Formula & Symmetry & Case & lab value & Theory & Average volume per atom [Å³/atom] \\
\hline
orthorhombic ClGaTe & #58 & - & volume = 28.80 Å³/atom (diffraction) & DFT-r2SCAN & 30.2 \\
monoclinic sodium antimonite (NaSbO2) & #15 & - & - & DFT-r2SCAN & 15.3 \\
Nb3V2Te4 & Cm & - & - & r2SCAN+rVV10 & 22.6 \\
orthorhombic CuS3SrTm & #63 & - & - & DFT-r2SCAN & 21.2 \\
monoclinic AuC4Cl3Hf2Ti4 & #12 & - & - & DFT-PBEsol & 14.4 \\
Cs2Cd2O3 & P21/c & - & - & DFT-r2SCAN & 20.7 \\
RbHf8N9 & P-3m1 & - & - & DFT-r2SCAN & 12.5 \\
orthorhombic GeO2PbSr6 & #63 & - & - & DFT-r2SCAN & 26.6 \\
Sr5CuO3(O2)3 & P2/m & - & - & r2SCAN+U+rVV10 & 14.2 \\
rhombohedral sodium hexahydroxogermanate (Na2Ge(OH)6) & #148 & - & - & r2SCAN+rVV10 & 8.3 \\
GdBeBO4 & P1 & - & - & DFT-r2SCAN & 9.6 \\
orthorhombic CoSTe & #29 & - & - & DFT-r2SCAN & 17.8 \\
YSiTe3 & P-31m & - & - & HSE06+D3 & 30.7 \\
hexagonal LaO9Ta3 & #176 & - & LaO9Ta3 (Pnma): volume = 12.11 Å³/atom (diffraction) & DFT-r2SCAN & 17.7 \\
monoclinic aluminum sulfide (Al2S3) & #9 & - & - & DFT-r2SCAN & 21.9 \\
monoclinic B7F64FeSb8 & #6 & - & - & r2SCAN+rVV10 & 13.1 \\
Ag2SnTe3 & Imm2 & - & - & r2SCAN+rVV10 & 32.9 \\
orthorhombic MnO8Sn3 & #47 & - & - & r2SCAN+rVV10 & 11.3 \\
Y3Ni2RhAs3 & Cmcm & - & - & DFT-r2SCAN & 18.7 \\
trigonal HfLu2N3 & #164 & - & - & DFT-r2SCAN & 12.6 \\
monoclinic TlIn2(OH)F8·H2O & #11 & - & - & HSE06+D3 & 13.7 \\
orthorhombic B3V2 & #63 & no spin & B3V2 (Cmcm): volume = 8.41 Å³/atom (diffraction) & DFT-r2SCAN & 8.2 \\
rhombohedral Ca2CuGa3P4 & #160 & - & - & DFT-r2SCAN & 20.2 \\
Sc2TaW5Re & I4mm & - & - & DFT-r2SCAN & 17.6 \\
cubic barium diselenide (BaSe2) & #205 & - & BaSe2 (C2/c): volume = 33.10 Å³/atom (diffraction) & r2SCAN+rVV10 & 37.1 \\
Cd2Zn2PSe2Br & P-3m1 & - & - & r2SCAN+rVV10 & 23.2 \\
CdIn30TcSe40S8 & P1 & - & - & r2SCAN+rVV10 & 25.0 \\
TiAgAl & P2/m & - & - & DFT-r2SCAN & 16.5 \\
triclinic Al2CaO6Si & #2 & - & - & DFT-r2SCAN & 10.6 \\
hexagonal CeLaO2 & #187 & - & - & DFT-r2SCAN & 19.7 \\
monoclinic BBe8Cl3F16 & #3 & - & - & DFT-r2SCAN & 17.9 \\
orthorhombic silver indium telluride (AgInTe2) & #33 & - & AgInTe2 (I-42d): volume = 33.02 Å³/atom (diffraction) & r2SCAN+rVV10 & 33.6 \\